{"formula": "Y₅NiSe₄", "sg": "I4/m, No. 87", "case": "+1.6% biaxial strain in the (001) plane", "xc": "r²SCAN+rVV10", "V/N [Å³ per atom]": 24.2}
{"formula": "HfZrV₆N₈", "sg": "Fmmm, No. 69", "xc": "r2SCAN meta-GGA", "V/N [Å³ per atom]": 9.6}
{"formula": "SrMn₇O₁₂", "sg": "Im3̄, No. 204", "case": "-2% biaxial strain in the (001) plane", "xc": "SevenNet-0 (machine-learned potential)", "V/N [Å³ per atom]": 10.6}
{"formula": "CsNiO2", "sg": "Cmcm", "case": "spins alternating (110) planes", "xc": "DFT (PBEsol)", "V/N [Å³ per atom]": 21.3}
{"formula": "RuCo₄Cu₃", "sg": "Pmmm, No. 47", "xc": "MACE-MPA-0 (machine-learned potential)", "V/N [Å³ per atom]": 11.7}
{"formula": "URhGa₅", "sg": "P4/mmm, No. 123", "xc": "DFT (PBEsol)", "V/N [Å³ per atom]": 17.3}
{"formula": "Ti₂WPt₃", "sg": "P3m1, No. 156", "xc": "MACE-MPA-0 (machine-learned potential)", "V/N [Å³ per atom]": 15.8}
{"formula": "Ge₃Si₂C", "sg": "P3m1, No. 156", "case": "-1.5% uniaxial strain along [0001]", "xc": "PET-OMAD-S (machine-learned potential)", "V/N [Å³ per atom]": 17.8}
{"formula": "SrCa₃V₂O₈", "sg": "Amm2, No. 38", "xc": "r2SCAN meta-GGA", "V/N [Å³ per atom]": 12.2}
{"formula": "Zr5NiZn4", "sg": "P4/mmm", "case": "-0.8% biaxial strain in the (001) plane", "xc": "DFT (PBEsol)", "V/N [Å³ per atom]": 17.3}
{"formula": "NbS₂H", "sg": "R3m, No. 160", "xc": "HSE06+D3(BJ)", "V/N [Å³ per atom]": 14.0}
{"formula": "BeK₂F₄", "sg": "I4̄2m, No. 121", "xc": "PET-MAD-S 1.6 (machine-learned potential)", "V/N [Å³ per atom]": 17.1, "observed": "BeK2F4 (Pnma): volume 14.41 Å³/atom (diffraction)"}
{"formula": "VSnS₂Se₂", "sg": "Pm, No. 6", "case": "+3% biaxial strain in the (100) plane", "xc": "rev-vdW-DF2", "V/N [Å³ per atom]": 22.5}
{"formula": "C₄Cl₆", "sg": "C2/m, No. 12", "xc": "PET-MAD-S 1.6+D3(BJ) (machine-learned potential)", "V/N [Å³ per atom]": 25.2}
{"formula": "Tl₂CdPbS₄", "sg": "I4̄2m, No. 121", "xc": "DFT (PBEsol)", "V/N [Å³ per atom]": 25.0}
{"formula": "Hg₂GeSiP₄", "sg": "I4̄, No. 82", "xc": "SG4", "V/N [Å³ per atom]": 21.3}